DFT results

Measurements on Lu2O3 (Ia-3) find a band gap of 5.79 eV (optical spectra). When B-type Lu₂O₃ is calculated with r2SCAN+rVV10, the calculated VBM–CBM gap is 4.46 eV.